Calculated properties

CaCdCo₄O₈ in F4̄3m, No. 216 (ε_biax = -1% in the (001) plane) was studied in SevenNet-0 (machine-learned potential), where its average volume per atom equals 10.9 Å³ per atom.

Within SevenNet-l3i5 (machine-learned potential), ordered Hf₀.₅Zr₀.₅N in P4/mmm, No. 123 (ε_[110] = -0.5%, uniaxial) is found to have a strain energy per atom of 0.408 meV per atom and an applied uniaxial stress (σ > 0 for tension) of -2.192 GPa.

Within PBE, BiNbO4 in P-4m2 (remark: doubtful) is found to have an average electron effective mass of 0.70 m₀.

Within PBE, LaRu₃Si₂ in P6/mmm, No. 191 is found to have a heat of formation of -0.63 eV atom⁻¹.

In₂GaYN₄ in Pm, No. 6 (pressurized to 1.5 GPa) was studied in r²SCAN, where its unit cell dimension a equals 5.494 Å, its cell parameter along the b axis equals 3.506 Å, its unit cell dimension c equals 6.184 Å, its mass density equals 6.193 g/cm³, its average nearest-neighbor distance ⟨d_NN⟩ equals 2.066 Å and its distance from yttrium to the closest atom in its first coordination shell equals 2.207 Å.

Within AM05, BaSrLaRuO6 in R3 (-1.5% biaxial strain in the (0001) plane) (remark: doubtful: the gap is so narrow that the bands may be crossed or inverted) is found to have a calculated band gap of 0.14 eV.

Within LDA, a two-dimensional crystal of TiZrTaSe₆ (in the unit cell of HfZrTaSe₆) is found to have a work function φ of 5.38 eV.

ordered Si₀.₅Ge₀.₅ in Pmma, No. 51 was studied in GFN1-xTB (tight binding) (remark: without LO-TO splitting), where its highest-frequency Γ mode without LO–TO splitting equals 434 cm^-1. In the lab, Si0.5Ge0.5 (diamond-type random alloy, Fd-3m) shows a highest zone-centre phonon of 490 cm⁻¹ (film, 300 K, Raman scattering).

Li₄AsH in I4₁/a, No. 88 (ε_[001] = -0.75%, uniaxial) was studied in revPBE, where its average electron effective mass equals 0.33 m₀.

Within PBE+D3(BJ), Sn₂PtSe₆ in P3̄m1, No. 164 (ε_[112̄0] = -2.4%, uniaxial) is found to have an average volume per atom of 23.3 Å³ per atom.

ordered In₀.₂₅Al₀.₇₅N in Pm, No. 6 was studied in PET-OMAD-S (machine-learned potential), where its average volume per atom equals 11.6 Å³ per atom.

Within optB88-vdW, TaWAs2Cl2 in P-6m2 (at 2 GPa) is found to have a density of states within about 0.2 eV of the Fermi energy of 0.520 states/eV per atom.

Within RPBE, CoW in Pmma, No. 51 is found to have an average volume per atom of 13.3 Å³ per atom.

Within GFN1-xTB (tight binding), β-silicon nitride (+3% [0001] uniaxial strain, lateral dimensions fixed) is found to have a strain energy per atom of 11.38 meV per atom and an applied uniaxial stress (σ > 0 for tension) of 10.48 GPa.

Within PET-OMat-S (machine-learned potential), InAlNSb in P3m1, No. 156 (ε_[0001] = +1%, uniaxial) is found to have a strain energy per atom of 0.804 meV per atom and an applied uniaxial stress (σ > 0 for tension) of 1.145 GPa.

rhombohedral Bi2Se3 in R-3m was studied in GFN1-xTB (tight binding), where its elastic modulus C44 equals 15.99 GPa and its Poisson's ratio (Hill) equals 0.330.